Simulation summary

crystal & space group & system & lab value & functional & maximum site-projected spin moment [μ_B] \\
\hline
Co3Sn2S2 & R-3m & spins ferromagnetic & Co3Sn2S2 (rhombohedral shandite, R-3m): ordered moment 0.3 μB (for Co, earlier transport measurements as cited) & PBE+U & 1.551 \\
cubic Rb$_{2}$MnF$_{6}$ & Fm$\bar{3}$m & -1.6% biaxial strain in the (111) plane & - & r2SCAN & 2.785 \\
monoclinic Li$_{3}$Fe$_{2}$F$_{7}$ & C2/c & - & - & r2SCAN & 3.690 \\
rhombohedral ScBiMn$_{2}$O$_{6}$ & R3 & +2.4% uniaxial strain along [0001] & - & PBE & 3.516 \\
orthorhombic NaLiFe$_{2}$F$_{6}$ & Amm2 & spins ferromagnetic & - & LDA+U & 3.449 \\
triclinic CuMnO$_{2}$ & P$\bar{1}$ & +2.4% biaxial strain in the (100) plane & unstrained CuMnO2 (triclinic low-temperature crednerite (C-1 setting), P-1): ordered moment 3.03 μB (for Mn, 4 K, neutron powder diffraction) & PBE & 3.447 \\
Ge2VBiS5 & P3m1 & at 1.5 GPa & - & rVV10 & 1.801 \\
orthorhombic Cu$_{2}$FeInF$_{7}$ & Imma & - & - & PBE+U & 3.780 \\